Simulation summary

Within HSE06, BaAl4Sb2O12 (space group I4/m) is found to have a high-frequency dielectric constant ε_∞ of 3.24, a refractive index of 1.80, a birefringence Δn of 0.037, a sub-gap reflectivity R of 0.082 and an electronic polarizability α_e of 21.9 Å³ per formula unit.
GaAl2N3 (space group Cm) was studied in HSE06, where its high-frequency dielectric constant ε_∞ equals 4.45, its refractive index equals 2.11, its birefringence Δn equals 0.038, its sub-gap reflectivity R equals 0.127 and its electronic polarizability α_e equals 8.22 Å³ per formula unit. In the lab, GaAl2N3 (alloy, P63mc) shows a refractive index of 2.176 (film, in the basal plane, prism coupling at 632.8 nm).